Simulation summary

At the r2SCAN+D3(BJ) level, NbS₃TeTi (#156) (remark: without LO-TO splitting) shows an ω_max(Γ) of 401 1/cm.
At the DFT-PBEsol level, the nickel zinc germanide NiZnGe (#47) (remark: without LO-TO splitting) shows an ω_max(Γ) of 280 1/cm.
At the rVV10 level, PbSeSnTe (#26) (remark: without LO-TO splitting) shows an ω_max(Γ) of 167 1/cm.
According to DFT-r2SCAN, the Nb-Pd compound Nb₄Pd (#12) (remark: without LO-TO splitting) has an ω_max(Γ) of 219 1/cm.
At the DFT-PBEsol level, 2H-gold (remark: without LO-TO splitting) shows an ω_max(Γ) of 148 1/cm.
According to DFT-PBEsol, scheelite-type strontium molybdate(VI) (#88) (remark: without LO-TO splitting) has an ω_max(Γ) of 887 1/cm. As measured, it has a highest zone-centre phonon of 887 cm⁻¹ (powder, Raman).
At the Stillinger-Weber (force field) level, Cd2HgSe3 (Cc) (+1.5% biaxial strain in the (001) plane, other dimensions held) (remark: without LO-TO splitting) shows an ω_max(Γ) of 244 1/cm.
According to DFT-HSE06, the mercury zinc telluride HgZn₂Te₃ (#156) (shear strain of +2.4% between the [11̄00] and [112̄0] directions) (remark: without LO-TO splitting) has an ω_max(Γ) of 184 1/cm.
At the r2SCAN+rVV10 level, 1T-chromium ditelluride (remark: without LO-TO splitting) shows an ω_max(Γ) of 230 1/cm.
At the DFT-PBEsol level, MnP-type nickel monosilicide ((100) in-plane biaxial strain of +2%, no out-of-plane cell relaxation) (remark: without LO-TO splitting) shows an ω_max(Γ) of 389 1/cm. In experiments on NiSi (Pnma), the highest zone-centre phonon is 398 cm⁻¹ (film, Raman scattering at room temperature).
According to DFT-PBEsol, As₂BGa (#160) (at 2.5 gigapascals) (remark: without LO-TO splitting) has an ω_max(Γ) of 654 1/cm.
According to DFT-r2SCAN, the calcium iridium arsenide CaIr₂As₂ (#139) (using the SrIr₂As₂ cell parameters) (remark: without LO-TO splitting) has an ω_max(Γ) of 259 1/cm.
According to DFT-PBEsol, the cesium gold bromide Cs₂AuBr (#166) (remark: without LO-TO splitting) has an ω_max(Γ) of 77 1/cm.
According to DFT-PBEsol, fluorite-type AuIn₂ (biaxially strained by +1% in the (110) plane) (remark: without LO-TO splitting) has an ω_max(Γ) of 119 1/cm.
At the DFT-PBEsol level, the magnesium zinc selenide MgZnSe₂ (#166) (biaxially strained by +2% in the (0001) plane) (remark: without LO-TO splitting) shows an ω_max(Γ) of 260 1/cm.
According to DFT-HSE06, dicobalt silicide (#225) (remark: doubtful; without LO-TO splitting) has an ω_max(Γ) of 651 1/cm.